Computed values

When monoclinic ZrCu<sub>2</sub>Na<sub>2</sub>S<sub>4</sub> (C2/m) is calculated with DFT-HSE06, the V/N is 19 A^3/atom.

When tetragonal GaZnTiHf (I-4m2) is calculated with DFT-HSE06, the V/N is 17 A^3/atom.

We ran DFT-PBEsol on monoclinic Ag<sub>2</sub>CO<sub>3</sub> (under 7.5 GPa pressure) and found that its V/N is 11 A^3/atom. Measurements on Ag2CO3 (P21/m) at ambient pressure find a volume of 12.57 Å³/atom (diffraction).

When monoclinic BiAsSe (C2/m) (under 0.5 GPa pressure) is calculated with BEEF-vdW, the V/N is 29 A^3/atom.

When W3V (Fm-3m) is calculated with DFT (LDA), the V/N is 15 A^3/atom.

We ran DFT-r2SCAN on rhombohedral ordered Mg<sub>0.5</sub>Zn<sub>0.5</sub>Se (R3m) and found that its V/N is 24 A^3/atom.

We ran DFT-PBEsol on TaVGe (P4/nmm) and found that its V/N is 15 A^3/atom.

We ran MACE-MPA-0 (machine-learned potential) on rhombohedral In<sub>5</sub>NP<sub>2</sub>As<sub>2</sub> (R3m) (ε<sub>biax</sub> = -2.4% in the (0001) plane) and found that its V/N is 25 A^3/atom.